We ran HISS on In2CuO4 (P4/ncc) (on the lattice of Bi2CuO4) and found that its largest local magnetic moment (spin contribution) is 0.748 μB.
When TiAuCl6 (P-1) is calculated with HSE06+D3(BJ), the largest local magnetic moment (spin contribution) is 0.446 μB.
As measured, unstrained Ni2SiO4 (Pnma) has an ordered moment of 2.08 μB (for Ni, 2 K, neutron powder diffraction). We ran r2SCAN+rVV10 on Ni2SiO4 (Fd-3m) (+1.6% biaxial strain in the (110) plane) and found that its largest local magnetic moment (spin contribution) is 1.685 μB, its strain energy is 5.729 meV per atom and its average in-plane stress (tensile positive) is 6.142 GPa.
When MgV2Cl6 (C2/m) is calculated with HSE06+D3(BJ) (remark: not the ground state), the largest local magnetic moment (spin contribution) is 2.633 μB.
When paramontroseite vanadium(IV) oxide (ε_biax = +2% in the (001) plane, all other strains zero) is calculated with HISS, the largest local magnetic moment (spin contribution) is 0.888 μB, the strain energy is 11.80 meV per atom and the average in-plane stress (tensile positive) is 8.890 GPa.
When Ba2IrZnO6 (Fm-3m) (ε_biax = -2% in the (001) plane) is calculated with hybrid DFT (HSE06) (remark: not the ground state), the largest local magnetic moment (spin contribution) is 1.392 μB, the strain energy is 6.392 meV per atom and the average in-plane stress (tensile positive) is -4.089 GPa.
When CaCuF6 (R-3) (ε_biax = +1.6% in the (0001) plane) is calculated with hybrid DFT (HSE06), the largest local magnetic moment (spin contribution) is 0.579 μB.
Experimentally, unstrained Ba2LaRuO6 (P-1) has an ordered moment of 1.96 μB (powder, for Ru, neutron diffraction). We ran DFT (PBEsol) on Ba2LaRuO6 (R-3) (ε_biax = +1.5% in the (0001) plane, all other strains zero) (remark: not the ground state) and found that its largest local magnetic moment (spin contribution) is 1.680 μB, its strain energy is 6.301 meV per atom and its average in-plane stress (tensile positive) is 4.223 GPa.
When Mg2Sc2MoWO8 (C2/m) is calculated with DFT (r2SCAN) (remark: not the ground state; doubtful: two programs disagree under PBEsol), the largest local magnetic moment (spin contribution) is 1.582 μB and the mixing energy relative to MgScMoO4 and MgScWO4 in the Imma structure is -73.40 meV per atom.
Experiment gives Sr2ScRuO6 (P21/c) an ordered moment of 1.97 μB (for Ru, 3 K, neutron powder diffraction). We ran hybrid DFT (HSE06) on Sr2ScRuO6 (Fm-3m) (remark: not the ground state) and found that its largest local magnetic moment (spin contribution) is 1.826 μB.
We ran DFT (r2SCAN) on Mn2SnSe4 (Cmmm) and found that its largest local magnetic moment (spin contribution) is 4.462 μB.
When defect chalcopyrite manganese gallium sulfide is calculated with hybrid DFT (HSE06), the largest local magnetic moment (spin contribution) is 4.483 μB.
Measurements on unstrained CuWO4 (P-1) find an ordered moment of 0.67 μB (for Cu). We ran DFT (PBEsol) on monoclinic wolframite-type CuWO4 (P2/c) (+1% biaxial strain in the (010) plane) (remark: not the ground state) and found that its largest local magnetic moment (spin contribution) is 0.612 μB and its strain energy is 1.019 meV per atom.
When CuCl3 (C2/m) is calculated with rVV10, the largest local magnetic moment (spin contribution) is 0.685 μB.
When alpha-oxygen (O) (at a pressure of 3 GPa) is calculated with MN15-L, the largest local magnetic moment (spin contribution) is 0.841 μB.
We ran r2SCANh on CsAuMnTe2 (Cmme) (remark: not the ground state) and found that its largest local magnetic moment (spin contribution) is 4.483 μB.
When CuSnF6 (P-1) (uniaxially strained by -3% along [010]) is calculated with PBEsol+SOC, the largest local magnetic moment (spin contribution) is 0.744 μB and the largest absolute orbital contribution to an atom's magnetic moment is 0.108 μB.
We ran hybrid DFT (HSE06) on CoNiF2Br2 (Pm) and found that its largest local magnetic moment (spin contribution) is 2.669 μB.
We ran vdW-DF-cx+U on MnAl2S2Se2 (P1) and found that its largest local magnetic moment (spin contribution) is 4.559 μB.
When BaMnSn (P4/nmm) is calculated with M06-SX, the largest local magnetic moment (spin contribution) is 4.444 μB.
When NiSnF6 (R-3) (uniaxially strained by -1% along [0001]) is calculated with DFT (LDA), the largest local magnetic moment (spin contribution) is 1.677 μB, the strain energy is 0.210 meV per atom and the σ (uniaxial, tension positive) is -0.628 GPa.
When NaMoAl2F6 (Fm-3m) is calculated with HISS, the largest local magnetic moment (spin contribution) is 2.000 μB.
We ran HISS on ZrNb2ReS8 (P3m1) (ε_biax = +1.6% in the (0001) plane) and found that its largest local magnetic moment (spin contribution) is 0.688 μB.
We ran DFT (PBEsol) on CuFeI4 (I-4) (remark: not the ground state) and found that its largest local magnetic moment (spin contribution) is 3.472 μB.
We ran PBEsol0 on Cs2MoOF5 (I4mm) (ε_biax = -3.6% in the (001) plane, all other strains zero) and found that its largest local magnetic moment (spin contribution) is 0.522 μB, its strain energy is 6.632 meV per atom and its average in-plane stress (tensile positive) is -1.574 GPa.
When MnGaP2O8 (C2) is calculated with r2SCAN+rVV10, the largest local magnetic moment (spin contribution) is 3.340 μB.
We ran MS1 on Ba2CrNbS6 (Fm-3m) (remark: not the ground state) and found that its largest local magnetic moment (spin contribution) is 2.788 μB.
When GdScO2 (R-3m) (lattice fixed to that of LuScO2) is calculated with DFT (PBEsol), the largest local magnetic moment (spin contribution) is 6.740 μB.
We ran WC on Rb2V2Br3Cl3 (Pm) (remark: not the ground state) and found that its largest local magnetic moment (spin contribution) is 2.495 μB.
We ran hybrid DFT (HSE06) on YBaCuFeO5 (P4mm) (remark: not the ground state) and found that its largest local magnetic moment (spin contribution) is 3.970 μB.
When ZnMoF6 (R-3) is calculated with DFT (r2SCAN), the largest local magnetic moment (spin contribution) is 1.285 μB.
When La2Mn2O3Te2 (I4/mmm) (ε_biax = -2.4% in the (100) plane) is calculated with LDA+U, the largest local magnetic moment (spin contribution) is 4.439 μB.